Simulation summary

With HSE06, we obtain for Cu₄AlGa₂BS₈ [C2] (-0.5% biaxial strain in the (001) plane) a theoretical direct band gap of 2.826 eV.

With HSE06, we obtain for Ca₃SiO [Imma] (-0.5% uniaxial strain along [010]) a theoretical direct band gap of 0.576 eV, a strain-induced change in total energy of 0.234 meV/atom and a longitudinal stress in uniaxial tension (+) or compression (−) of -0.623 GPa. Experimentally, unstrained Ca3SiO (Imma) has a band gap of 0.87 eV (powder, diffuse reflectance).

Calculations on C4H3ClN2 [P21/c] with r2SCAN+D3(BJ) yield a theoretical direct band gap of 3.516 eV.

With PBEsol+U, we obtain for RbLiAg₂Se₂ [C2/m] a theoretical direct band gap of 2.187 eV.

With SOGGA11-X, we obtain for CS2 [Pa-3] a theoretical direct band gap of 6.187 eV.

Calculations on C14H4Se12 [P-1] with DD-r2SCANH yield a theoretical direct band gap of 2.339 eV.

Calculations on orthorhombic silicon phosphide [Cmc2₁] with HSE06+D3(BJ) yield a theoretical direct band gap of 2.009 eV. In experiments on it, the band gap is 1.71 eV.

With PBEsol, we obtain for scheelite-type ScVO4 [I41/a] (-0.5% biaxial strain in the (001) plane) a theoretical direct band gap of 2.384 eV. Experiment gives unstrained ScVO4 (I41/amd) an optical gap of 3.49 eV (77 K, lowest band of the luminescence excitation spectrum).